With r2SCAN meta-GGA, we obtain for Y3Ni4Sn4 (Immm) a cell volume per atom of 19.6 Å³/atom.
With r2SCAN meta-GGA, we obtain for Sr3PbS4 (P4/mmm) a cell volume per atom of 27.4 Å³/atom.
When Co3Mo (P63/mmc) is measured, the volume is 11.69 Å³/atom (diffraction). Calculations on Co3Mo (P-6m2) with r2SCAN meta-GGA (remark: doubtful) yield a cell volume per atom of 12.1 Å³/atom.
Calculations on SnNb3S5Se3 (P3m1) (at a pressure of 0.5 GPa) with r2SCAN+rVV10 yield a cell volume per atom of 21.2 Å³/atom.
With vdW-DF-C09, we obtain for PtTa2 (I4/mmm) a cell volume per atom of 16.7 Å³/atom.
Calculations on AlAuSc (P-62c) ((10-10)-plane biaxial strain: -0.8%) with GGA-PBEsol yield a cell volume per atom of 18.0 Å³/atom.
With GGA-PBEsol, we obtain for RuInO4 (P21/c) (remark: doubtful) a cell volume per atom of 11.6 Å³/atom.
Calculations on SnMg2Si2O8 (C2/m) with GGA-PBEsol yield a cell volume per atom of 10.2 Å³/atom.